Simulation summary

Ba2Ni2In [R-3m], at 4 GPa by PET-OMat-S (machine-learned potential) (remark: without LO-TO splitting) -> highest-frequency Γ mode without LO–TO splitting 241 cm^-1
tetragonal Ag2CuMg3 [P4/mmm, No. 123] by HSE06 (remark: without LO-TO splitting) -> highest-frequency Γ mode without LO–TO splitting 249 cm^-1
2H-WSe2 [P63/mmc], +2.25% biaxial strain in the (0001) plane, other dimensions held by PET-OMat-S+D3(BJ) (machine-learned potential) (remark: without LO-TO splitting) -> highest-frequency Γ mode without LO–TO splitting 298 cm^-1 [experiment: unstrained WSe2 (P63/mmc): highest zone-centre phonon = 310 cm⁻¹ (resonant Raman scattering)]
rhombohedral Zn4BeS4Se [R3m, No. 160] by MACE-MPA-0 (machine-learned potential) (remark: without LO-TO splitting) -> highest-frequency Γ mode without LO–TO splitting 551 cm^-1